{"compound": "Ti2ZnSn", "space_group": "I-4m2, tetragonal", "method": "PET-OMat-S (machine-learned potential)", "volume [Å³ per atom]": 17.7}
{"compound": "CdLaSn", "space_group": "P6_3/mmc, hexagonal", "method": "DFT-PBEsol", "volume [Å³ per atom]": 26.7}
{"compound": "Au2S", "space_group": "Pn-3m, cubic", "system": "+1.6% strain applied along the [111] axis", "lab value": "unstrained Au2S (Pn-3m): volume = 21.09 Å³/atom (diffraction)", "method": "CHGNet 0.3.0 (machine-learned potential)", "volume [Å³ per atom]": 26.0}
{"compound": "Sn4AsBr5", "space_group": "C2/m", "method": "hybrid DFT (HSE06)", "volume [Å³ per atom]": 35.2}
{"compound": "BeZnTe2", "space_group": "Pmn21", "system": "+1.2% uniaxial strain along [001]", "method": "vdW-DF2", "volume [Å³ per atom]": 28.0}
{"compound": "In5N2P2As", "space_group": "Imm2, orthorhombic", "method": "MACE-MPA-0 (machine-learned potential)", "volume [Å³ per atom]": 22.4}
{"compound": "LiH", "space_group": "R3m, rhombohedral", "system": "-4.5% biaxial strain parallel to (0001)", "lab value": "unstrained LiH (Fm-3m): volume = 8.45 Å³/atom (diffraction)", "method": "TPSSh", "volume [Å³ per atom]": 7.0}
{"compound": "PbB2Se2S2", "space_group": "C2, monoclinic", "method": "WC", "volume [Å³ per atom]": 20.1}
{"compound": "BaHfP2", "space_group": "C2/m, monoclinic", "method": "DFT (r2SCAN)", "volume [Å³ per atom]": 24.6}
{"compound": "LiZrNO", "space_group": "Pmmn", "method": "OFR2", "volume [Å³ per atom]": 10.8}
{"compound": "Sr4ZnIn", "space_group": "P4/mmm", "system": "-1.2% uniaxial strain along [001]", "method": "hybrid DFT (HSE06)", "volume [Å³ per atom]": 39.8}
{"compound": "Cd2Cu4S3Se3", "space_group": "P3m1", "method": "DFT (r2SCAN)", "volume [Å³ per atom]": 21.0}
{"compound": "TlInS", "space_group": "Cmcm, orthorhombic", "method": "PET-OMAD-S (machine-learned potential)", "volume [Å³ per atom]": 26.7}
{"compound": "In5AlAs2Sb4", "space_group": "P3m1, trigonal", "method": "vdW-DF-cx", "volume [Å³ per atom]": 31.8}
{"compound": "In3BP2Sb2", "space_group": "Pmm2, orthorhombic", "method": "PET-MAD-S 1.6 (machine-learned potential)", "volume [Å³ per atom]": 25.6}
{"compound": "LiZrRuAs", "space_group": "F-43m, cubic", "method": "PET-OMAD-S (machine-learned potential)", "volume [Å³ per atom]": 14.7}